Calculated properties

[DFT-PBEsol] Sb2CoNiO6 (space group P4mm): density of states within about 0.2 eV of the Fermi level = 0.491 states/eV per atom, spin polarisation near the Fermi level = -14.34 %, largest spin moment on one atom = 0.666 μB
[DFT-PBEsol] CoCuAl3 (space group P3m1): theoretical band gap = 0.00 eV
[PBE+D3(BJ)] W4Se7Te (space group P3m1), -1.2% biaxial strain in the (0001) plane: energy relative to the unstrained cell = 4.217 meV/atom, mean in-plane stress, positive in tension = -2.824 GPa
[PW91] MoSiC2 (space group P63mc), -1% biaxial strain in the (0001) plane: density of states within about 0.2 eV of the Fermi level = 0.379 states/eV per atom, energy relative to the unstrained cell = 3.459 meV/atom, mean in-plane stress, positive in tension = -4.624 GPa
[DFT-r2SCAN] SrCaHf2O6 (strontium calcium hafnium oxide) (space group Fm-3m) (remark: doubtful: it includes the strain energy of another functional's geometry): formation energy = -3.65 eV/atom
[vdW-DF-cx] La2Ir2Ga3Sb3 (lanthanum iridium gallium antimonide) (space group Cm), -1% biaxial strain parallel to (001): density of states within about 0.2 eV of the Fermi level = 0.370 states/eV per atom
[DFT-PBE] Ba3Sr3Ge2S2 (space group P-4m2): volume = 38.8 Å³/atom
[Stillinger-Weber (force field)] Hg4S2TeSe (space group P-4m2): bulk modulus = 55 GPa
[RPBE] TaTiSi2 (tantalum titanium silicide) (space group R-3m), -1% biaxial strain parallel to (0001): theoretical band gap = 0.00 eV
[DFT-PBEsol] ordered Cd0.375Mg0.625 (space group Pmm2): density of states within about 0.2 eV of the Fermi level = 0.333 states/eV per atom
[DFT-PBEsol] HfZrS2Se2 (space group P-3m1), +3% [1-100] uniaxial strain (remark: doubtful: the gap is so narrow that the bands may be crossed or inverted): theoretical band gap = 0.07 eV
[DFT-PBEsol] Mg-Ag-Au-Zn compound Mg5AgAuZn5 (space group Pm) (remark: doubtful: the average over energy may be far from the value at the Fermi level itself, and can even change the other way): density of states within about 0.4 eV of the Fermi level = 0.325 states/eV per atom
[DFT-PBEsol] Hf5ZrCN5 (space group Cm), -1.6% [001] uniaxial strain: density of states within about 0.4 eV of the Fermi level = 0.277 states/eV per atom, energy relative to the unstrained cell = 3.596 meV/atom, uniaxial stress, positive in tension = -6.406 GPa
[PET-OMat-S (machine-learned potential)] TiCoNiSi2 (titanium cobalt nickel silicide) (space group I-4m2): volume = 12.9 Å³/atom
[DFT-r2SCAN] WMo6C7 (tungsten molybdenum carbide) (space group P-6m2), +1.6% biaxial strain parallel to (11-20): volume = 10.6 Å³/atom
[rev-vdW-DF2] PbSi4C3Ge2 (space group R3m): density of states within about 0.2 eV of the Fermi level = 0.182 states/eV per atom
[DFT-PBE] ZrTaAlC (zirconium tantalum aluminum carbide) (space group P6_3mc) (remark: doubtful): energy relative to the P-3m1 order = -38.35 meV/atom
[MACE-MPA-0 (machine-learned potential)] KNbO3 (space group Pm-3m): volume = 13.4 Å³/atom [expt.: KNbO3 (P4mm): volume 12.98 Å³/atom (diffraction)]
[AM05] Ti-Nb-Ru compound TiNb3Ru4 (space group P4/mmm): theoretical band gap = 0.00 eV
[DFT-r2SCAN] CuMnSb (copper manganese antimonide) (space group I-4m2), +2% biaxial strain parallel to (100) (remark: doubtful: the average over energy may be far from the value at the Fermi level itself, and can even change the other way): density of states within about 0.4 eV of the Fermi level = 0.177 states/eV per atom
[DFT-r2SCAN] CaTiO3 (calcium titanium oxide) (space group P4mm): formation energy = -3.40 eV/atom [expt.: CaTiO3 (perovskite, Pnma): formation enthalpy -1661 kJ/mol, or -3.4423 eV/atom (298.15 K)]
[DFT-PBEsol] BaSrNb2O6 (barium strontium niobium oxide) (space group Fm-3m): density of states within about 0.2 eV of the Fermi level = 0.250 states/eV per atom, shear modulus (Hill average) = 91.79 GPa, Young's modulus (Hill average) = 237.0 GPa, elastic constant C11 = 363.7 GPa, elastic constant C12 = 101.3 GPa, elastic constant C44 = 72.02 GPa
[r²SCAN+D3(BJ)-ATM] rock-salt KF, +2% [001] uniaxial strain: static dielectric constant = 5.5 [expt.: unstrained KF (Fm-3m): static permittivity 5.5 (table mostly at 300 K)]
[DFT (LDA)] Y6InGaN8 (yttrium indium gallium nitride) (space group C2/m), -1.6% [010] uniaxial strain: volume = 13.1 Å³/atom